r²SCAN run on CdTlNaS₂ (C2/m, no. 12) finished: transverse speed of sound in a polycrystal = 1.545 km/s, elastic Debye temperature = 173.3 K
HSE run on Al2Ir (Pmmm) finished: computed band gap = 0.00 eV
r²SCAN run on In₄AuCuSc₆ (I4/mmm, no. 139), +3% biaxial strain in the (001) plane (remark: without LO-TO splitting) finished: highest zone-center phonon frequency = 236 cm-1
r²SCAN run on LiNbO3 (P-1) finished: lattice constant a = 5.077 Å, lattice constant b = 5.168 Å, lattice constant c = 5.314 Å, density = 3.991 g/cm³, mean distance to the nearest neighbour = 1.944 Å; vs experiment: LiNbO3 (trigonal 3m, R3c): density = 4.64 g/cm³ (single crystal)
r²SCAN run on B2 MnNi (Pm3̄m, no. 221), +0.8% uniaxial strain along [110] finished: net magnetic moment = 2.42 μB/atom
GGA-PBEsol run on Pb₂MgSe₃ (P3̄m1, no. 164) (remark: without LO-TO splitting) finished: highest zone-center phonon frequency = 226 cm-1
MS-PBEl run on AgZr₂ (Immm, no. 71) (remark: doubtful: it includes the strain energy of another functional's geometry) finished: formation energy = -0.16 eV/atom
PET-OMat-S (machine-learned potential) run on SnSr₂ (Fm3̄m, no. 225) finished: shear modulus (Hill average) = 17.62 GPa, Young's modulus (Hill average) = 42.50 GPa, elastic constant C11 = 54.61 GPa, elastic constant C12 = 8.82 GPa, elastic constant C44 = 14.78 GPa, Poisson's ratio (Hill average) = 0.206
HLE17 run on BeCaSi₂N₄ (I4̄, no. 82) finished: mean electron effective mass = 0.97 m_e
HSE run on TaTlF₆ (R3̄m, no. 166) finished: volume = 18.6 Å³/atom
r2SCAN+rVV10 run on Fe₆TiTa₃Sc₂ (I4mm, no. 107) finished: density of states within about 0.4 eV of the Fermi level = 0.489 states/eV per atom, spin polarisation near the Fermi level = 48.13 %, largest spin moment on one atom = 1.166 μB, energy of mixing from ScTi2Fe3 and ScTa2Fe3 in the P4/mmm structure = -7.787 meV/atom
HSE run on Al₂ZrSrBa₂O₉ (P3̄m1, no. 164) finished: formation energy = -2.75 eV/atom
r2SCAN0 run on Al4PAs2Sb (P-42m) finished: computed band gap = 2.06 eV
r²SCAN run on rock salt barium telluride, -1.5% biaxial strain in the (001) plane finished: lowest optical phonon at the zone centre (negative if imaginary) = 88.50 cm⁻¹, mean lattice thermal conductivity at 300 K = 9.708 W/(m K), lattice thermal conductivity across the c axis at 300 K = 10.54 W/(m K), lattice thermal conductivity along the c axis at 300 K = 8.034 W/(m K), mean lattice thermal conductivity at 300 K with a single isotope of each element = 10.04 W/(m K)
r²SCAN run on Sc₄P₃S (Cmmm, no. 65) finished: density of states within about 0.2 eV of the Fermi level = 0.214 states/eV per atom
GGA-PBEsol run on PdNiGe (P4/nmm), -1.5% biaxial strain in the (110) plane finished: computed band gap = 0.00 eV
N12-SX run on YNbO₄ (yttrium niobate) (C2/m, no. 12) finished: computed smallest direct gap = 5.702 eV; vs experiment: YNbO4 (C2/c): band gap = 4.1 eV
r²SCAN run on ordered Ga₀.₂₅Al₀.₇₅N (Amm2, no. 38) (remark: without LO-TO splitting) finished: highest zone-center phonon frequency = 738 cm-1
HISS run on MgPb2SnS4 (P2/m) finished: volume = 23.7 Å³/atom
DFT-LDA run on SnSb₂S₂Te₂ (R3m, no. 160) finished: bulk modulus = 45 GPa
GGA-PBEsol run on Hg₂Cd₂MgSe₅ (R3m, no. 160) finished: shear modulus (Hill average) = 14.62 GPa, Young's modulus (Hill average) = 40.01 GPa, elastic constant C11 = 75.92 GPa, elastic constant C12 = 41.57 GPa, elastic constant C13 = 35.61 GPa, elastic constant C33 = 77.36 GPa
r2SCAN+D3(BJ) run on SnTi2Se6 (R-3) finished: density of states within about 0.2 eV of the Fermi level = 0.209 states/eV per atom
r²SCAN run on CoLaP (I4₁md, no. 109) (remark: without LO-TO splitting) finished: highest zone-center phonon frequency = 307 cm-1
HSE run on GaN (gallium(III) nitride) (P6₃/mmc, no. 194) finished: computed smallest direct gap = 3.042 eV; vs experiment: GaN (wurtzite, P63mc): band gap = 3.4 eV (optical)